At the rVV10 level, P2Se (P2_1/m, #11) (-1.5% (001) biaxial strain) shows a volume of 22.0 Å3/atom.

According to rVV10, Sr2TeI2 (P-3m1, #164) ((0001) biaxial strain, ε∥ = +2%, ε⊥ = 0) (remark: without LO-TO splitting) has a top zone-centre optical mode of 142 cm^-1.

At the hybrid DFT (HSE06) level, the Ir-Al compound Ir5Al3 (Cmmm, #65) shows a volume of 13.7 Å3/atom.

According to hybrid DFT (HSE06), In4PAs3 (P-4m2, #115) has a calculated band gap of 0.63 eV.

According to PET-OMat-S (machine-learned potential), GaAl3N4 (R-3m) (-1.5% uniaxial strain along [1-100]) has a total energy per atom referenced to zero strain of 2.879 meV atom⁻¹ and a uniaxial stress σ (positive in tension) of -7.136 GPa.

According to DFT (PBEsol), Li6YLuAs4 (C2/m) (+3% biaxial strain in the (100) plane) has a lowest zone-center optical phonon frequency (negative if imaginary) of 77.25 cm^-1.

At the r²SCAN+SOC level, the Ir-Pd-Cu compound IrPd3Cu4 (P4/mmm, #123) shows a density of electronic states g(E) within roughly 0.2 eV on either side of the Fermi level of 0.870 states/eV per atom.

According to DFT (LDA), the Co-Ni compound CoNi5 (Cmmm, #65) (at the lattice parameters of CoCu5) has a net magnetization of 0.80 μB/atom.

At the DFT (PBEsol) level, InYSTe (R3m, #160) (remark: without LO-TO splitting) shows a top zone-centre optical mode of 229 cm^-1.

At the DFT (LDA) level, ReB2-type RuB2 shows a calculated band gap of 0.00 eV. In experiments on RuB2 (orthorhombic layered, puckered boron honeycomb, Pmmn), the band gap is 0 eV (metallic, no gap).

According to vdW-DF3-opt1, SnZr4PN2 (P-6m2, #187) has a formation enthalpy of -1.49 eV per atom.

At the PET-OMAD-S (machine-learned potential) level, the Pd-Pt-Zn compound PdPt3Zn4 (P4/mmm, #123) (remark: without LO-TO splitting) shows a top zone-centre optical mode of 215 cm^-1.

At the HISS level, PtGe (platinum germanide) (P2_13, #198) shows a lowest zone-center optical phonon frequency (negative if imaginary) of 14.97 cm^-1.

At the HSE06+D3 level, AuC4N3 (Ima2, #46) shows a crystal density of 3.747 g/cm^3, a nearest-neighbor distance averaged over all atoms of 1.290 Å, a lattice parameter a of 7.428 Å, a lattice parameter b of 10.62 Å, a unit cell dimension c of 6.448 Å and an average nearest-neighbor distance at the 3-coordinate Au site of 2.136 Å.

At the DFT (r2SCAN) level, Ag7Si (silver silicide) (Fm-3m, #225) shows a volume of 16.9 Å3/atom.

At the DFT (PBEsol) level, the Mg-Rh-Al-In compound Mg2RhAlIn2 (C2/m, #12) shows a density of electronic states g(E) within roughly 0.4 eV on either side of the Fermi level of 0.370 states/eV per atom, a G_VRH of 32.65 GPa, a polycrystalline Young's modulus (Hill) of 86.24 GPa, a frequency of the highest optical mode at Γ in the computed cell of 354.1 cm^-1, a Poisson's ratio νH in the Hill approximation of 0.321 and a longitudinal sound speed in the polycrystalline material of 4.601 km s⁻¹.

According to DFT (PBEsol), Ba2LuAuO6 (barium lutetium gold oxide) (Fm-3m, #225) has a Poisson's ratio νH in the Hill approximation of 0.259, a longitudinal sound speed in the polycrystalline material of 5.473 km s⁻¹, a polycrystalline transverse sound velocity of 3.123 km s⁻¹ and a θD from elastic constants of 427.4 K.

According to GAM, Y2CuAgSn (Pm) (remark: doubtful: it relaxed to a cell whose proportions differ from the given one's by over 8%) has a volume of 23.3 Å3/atom.

At the DFT (PBEsol) level, SrCuSi (strontium copper silicide) (P-6m2, #187) (at the lattice parameters of SrGaSi) shows a product of resistivity and electron mean free path in the ab plane of 10.83 10⁻¹⁶ Ω m² and a ρ × λ parallel to the c axis of 36.89 10⁻¹⁶ Ω m².

According to DFT (LDA), AlB2P2As (Imm2, #44) (-0.5% (100) biaxial strain) has a calculated band gap of 0.25 eV.

According to DFT (r2SCAN), Ba2MgS2Br2 (I4/mmm) (-2% biaxial strain in the (100) plane) has a static εr of 12.0.

At the BEEF-vdW level, Si2GeSn (Cm, #8) (-1.5% [010] uniaxial strain) shows a calculated band gap of 0.00 eV.

According to PET-OMat-S (machine-learned potential), tetragonal SrC2 (I4/mmm, #139) ((100) biaxial strain, ε∥ = +1%, ε⊥ = 0) has a total energy per atom referenced to zero strain of 1.751 meV atom⁻¹ and a mean in-plane normal stress in the tension-positive convention of 1.393 GPa.

At the PET-MAD-S 1.6 (machine-learned potential) level, NbAlN2 (niobium aluminum nitride) (P3m1, #156) shows a volume of 11.8 Å3/atom.

At the DFT (PBEsol) level, LiCaYF6 (lithium calcium yttrium fluoride) (P3, #143) shows a formation enthalpy of -3.81 eV per atom.

At the DFT (r2SCAN) level, CuMg2GaS4 (copper magnesium gallium sulfide) (I-4, #82) shows a me* of 0.26 m_e.

At the DFT (r2SCAN) level, GeSi3 (Pmmn) shows a lowest zone-center optical phonon frequency (negative if imaginary) of 103.8 cm^-1.

At the hybrid DFT (HSE06) level, the Ca-Mg-Cu compound Ca3MgCu2 (P4/mmm, #123) (+1% (100) biaxial strain) shows a density of electronic states g(E) within roughly 0.2 eV on either side of the Fermi level of 0.672 states/eV per atom.

At the DFT (r2SCAN) level, Zn3CdSe3Te (Pmm2, #25) (-1.2% [010] uniaxial strain) (remark: without LO-TO splitting) shows a top zone-centre optical mode of 223 cm^-1.

According to DFT (r2SCAN), Mo2Hf2CN2 (Imm2, #44) (at the lattice parameters of Hf2Nb2CN2) has a calculated band gap of 0.00 eV.

According to hybrid DFT (HSE06), PtPdNi2Si2 (platinum palladium nickel silicide) (P4mm, #99) (remark: without LO-TO splitting) has a top zone-centre optical mode of 451 cm^-1.

At the HSE06+BSE level, Mg4HgO5 (magnesium mercury oxide) (I4/m, #87) shows a real part of the complex refractive index at 589 nm with excitonic effects of 2.192.